Computed values

Compound  Space group  Case  Method  Remark  Result  experiment
α-Al₄SiC₄  -  -  Boltzmann equation in r2SCAN  -  off-diagonal share of the lattice thermal conductivity at 300 K from r2SCAN Boltzmann transport 1.17 %; highest-to-lowest directional ratio of lattice thermal conductivity κl at 300 K obtained by solving the BTE with r2SCAN force constants 1.62; minimum principal component of κph(300 K) from the BTE at the r²SCAN level 19.92 W/m·K; mean relative phonon linewidth at 300 K (BTE, r2SCAN) 0.89 %; Tr(κL)/3 at 300 K from DFT (r2SCAN) and the Boltzmann transport equation 28.13 W/m·K; r²SCAN κl,avg at T = 300 K and grain size d = 50 nm 13.6 W/m·K  -
tetragonal Ca₄YTe₅  #139  -  r2SCAN+rVV10  -  rigidity modulus 29 GPa; Young's modulus (Y) 73 GPa  -
β-K2SO4-type barium orthosilicate  -  -  r2SCAN  without LO-TO splitting  highest optical phonon frequency at Γ 933 cm-1  highest zone-centre phonon 910 cm⁻¹ (powder, Raman)
GeSi2S6  C2/c  -  strained cells' levels (r2SCAN, without spin-orbit coupling)  -  valence-band deformation potential 1.3 eV  -
triclinic TiTa₂O₆(01-1)  #2  -  r2SCAN  -  surface formation energy 1.39 J m-2  -
trigonal TiV₂C₃  #164  -  r2SCAN  -  B0 302 GPa  -
orthorhombic ZnMoTeO₆  #18  -  r2SCAN+rVV10  -  formation energy -1.73 eV atom⁻¹  -
hexagonal ZrHSe  #187  -  G₀W₀@r2SCAN  -  inelastic lifetime τ of 2 eV electrons in the G0W0 approximation 2.17 fs; electron λ_inel (2 eV, G₀W₀) 1.0 nm  -
tetragonal La₄SnBi₂  #122  -  r2SCAN+rVV10, for the best-conducting or the mean polarisation  above a zero of ε1 at 0.57 eV that is too damped to count  first plasmon energy Ep (best-conducting or mean polarisation) 12.68 eV  -
orthorhombic CuHg₂Te₃(010)  #44  -  r2SCAN+rVV10  -  vacuum work function 5.39 eV  -
tetragonal HgGaAlSe₄  #82  -  r2SCANh, of the electrons alone, at long wavelengths  -  birefringence Δn 0.084; refractive index n 2.574  -
trigonal Sr₄Ni₃O₉  #150  -  r2SCAN+U with independent particles and r2SCAN+U's gap, where absorption reaches 1 per μm  by direct transitions alone, 0.15 eV above the indirect gap  optical absorption edge taken at α = 1 μm⁻¹ 1.78 eV  -
triclinic Y₄Zr₃O₁₂  #2  -  Boltzmann equation in r2SCAN  -  proportion of the phonon thermal conductivity due to interband tunnelling at 300 K in r2SCAN 9.10 %; highest-to-lowest directional ratio of lattice thermal conductivity κl at 300 K obtained by solving the BTE with r2SCAN force constants 1.37; minimum principal component of κph(300 K) from the BTE at the r²SCAN level 5.38 W/m·K; average frequency-normalised phonon broadening at 300 K at the r2SCAN level 2.1 %; Tr(κL)/3 at 300 K from DFT (r2SCAN) and the Boltzmann transport equation 6.37 W/m·K  -
cubic Cs₂MgInBr₆  #225  -  r2SCAN+rVV10  -  calculated density 4.42 g/cm3; energy above the lowest-energy combination of other phases 70 meV/atom; cohesive energy (E_coh) 3.09 eV atom⁻¹; D(EF) 0.23 per eV per atom  -
orthorhombic Mg₃MoN₄  #31  temperature: 300, mass of: Mo, mass: 24.3  Boltzmann equation in the hybrid HSE06, with Mo's mass set to 24.3  -  κC/(κP + κC) at T = 300 K (phonon BTE, HSE06, mass substitution on one element) 0.85 %; HSE06-BTE ratio of four-phonon to total scattering for heat-conducting modes at T = 300 K, with the mass of one atomic species altered 2.7 %; 50% heat accumulation mean free path Λ50 at 300 K from the Boltzmann transport equation (HSE06, mass substitution on one element) 131.4 nm; a-axis lattice thermal conductivity at 300 K (BTE, HSE06, atomic mass of one element modified) 40.10 W/m·K; κL along b at 300 K (BTE, HSE06, one element's mass modified) 36.00 W/m·K; c-axis κL at 300 K (HSE06, phonon BTE, one element's mass modified) 41.67 W/m·K  -
monoclinic Cu₂MgSiSe₃S  #8  -  HSE06  -  formation energy -0.73 eV atom⁻¹  -